Calculated properties

Crystal  Space group  System  Functional  Remark  Result  measured
Sn3Ti2S6Se4  P3m1  Vac(S)[0] (site 2 of 6), 45 atoms/cell  r2SCAN  doubtful  total magnetic moment per cell 2 μB  -
lithium orthophosphate  I-42m  -  r2SCAN  -  calculated band gap 6.92 eV  Li3PO4 (Pnma): optical gap 8.16 eV (single crystal, 293 K, optical absorption edge at K = 100 cm-1)
tin oxalate  C2/c  P(C), sublattice concentration 1/12  HSE06  doubtful: it includes the strain energy of another functional's geometry  substitution energy E_sub 0.26 eV  -
CdPb2SeTe2  Imm2  -  r2SCAN  -  formation energy per atom -0.51 eV per atom  -
Al3In3N4P2  P1  Se(P) (next to 4 Al), sublattice concentration 1/4  TM  -  calculated HOMO-LUMO gap 0.000 eV  -
Nb2HfC3  P-3m1  -  HSE06  doubtful: it includes the strain energy of another functional's geometry  formation energy per atom -0.83 eV per atom  -
Al12Cr  -  (001)-oriented film, approximately 8 Å thick, with Zn on the outermost Al sites  HSE06  -  magnetic moment 0.23 μB per atom  -
Ni5Pt6Si(010) surface  Cmmm  film thickness 5.8 Å  r2SCAN  -  work function Φ 5.19 eV  -
Hf5ScC6(010) surface  C2/m  film thickness 9.8 Å  optB88-vdW  doubtful: it includes the strain energy of another functional's geometry  surface formation energy 3.76 J/m^2  -
HfNbPtS6  P3m1  neutral Pt-on-S antisite (site 6 of 6), 36-atom cell, from the pure elements  HSE06+D3(BJ)  doubtful: it includes the strain energy of another functional's geometry  formation energy E_f 2.56 eV  -
copper(II) cyanamide  Cmcm  -  PBEsol  -  density of states N(E) averaged over approximately E_F ± 0.4 eV 0.311 states/eV per atom  -
AlGa2NP2  I-4m2  -  PBEsol  -  atomic volume 17.0 Å³/atom  -